When RuAl<sub>2</sub> (space group Fddd, no. 70) (uniaxial [010] strain of +1.2%) is calculated with PBEsol+DMFT, the calculated band-gap energy is 0.00 eV. As measured, unstrained RuAl2 (Fddd) has a band gap of 0.3 eV (polycrystal, 95% dense, Arrhenius fit of resistivity above 500 K).
We ran DFT-PBEsol on PrNi5 (space group P6/mmm) (+0.8% biaxial strain in the (0001) plane) and found that its calculated band-gap energy is 0.00 eV. In experiments on unstrained PrNi5 (hexagonal, P6/mmm), the band gap is 0 eV (a metal, no gap).
When Cd<sub>5</sub>Hg<sub>3</sub>Se<sub>6</sub>Te<sub>2</sub> (space group R3m, no. 160) (+1.5% [1-100] uniaxial strain, lateral dimensions fixed) is calculated with DFT-r2SCAN, the calculated band-gap energy is 0.00 eV.
We ran DFT-HSE06 on Nb<sub>2</sub>RuAg<sub>3</sub> (space group P6<sub>3</sub>/mmc, no. 194) and found that its calculated band-gap energy is 0.00 eV.
We ran r2SCAN+D3(BJ) on Ti<sub>2</sub>I<sub>5</sub>Br (space group Amm2, no. 38) (biaxial ε<sub>∥</sub> = +3%, (001) plane) and found that its calculated band-gap energy is 0.45 eV.
When rutile PbO<sub>2</sub> (biaxial ε<sub>∥</sub> = +1%, (110) plane) is calculated with HSE12s, the calculated band-gap energy is 0.00 eV. Measurements on unstrained PbO2 (β, P42/mnm) find an optical gap of 1.7 eV.
We ran DFT-HSE06 on InAl<sub>7</sub>As<sub>7</sub>P (space group Cm, no. 8) (biaxial ε<sub>∥</sub> = -3%, (100) plane) and found that its calculated band-gap energy is 1.67 eV.
When bcc Ag (uniaxial [001] strain of +1.2%) is calculated with SCC-DFTB (tight binding), the calculated band-gap energy is 0.00 eV. In the lab, unstrained Ag (Fm-3m) shows a band gap of 0 eV (a metal, no gap).
When Mg<sub>3</sub>HfIr<sub>8</sub> (space group P3m1, no. 156) is calculated with DFT-r2SCAN, the calculated band-gap energy is 0.00 eV.
We ran r2SCAN-L on Nb<sub>3</sub>Ir<sub>3</sub>Ge<sub>2</sub>Si (space group P-62m, no. 189) and found that its calculated band-gap energy is 0.00 eV.
When Pb4GaTaO8 (space group Cmmm) is calculated with DFT-HSE06, the calculated band-gap energy is 2.67 eV.
We ran DFT-HSE06 on Hf<sub>6</sub>Co<sub>4</sub>Cu<sub>5</sub>Au (space group Amm2, no. 38) (uniaxial [001] strain of -2.4%) and found that its calculated band-gap energy is 0.00 eV.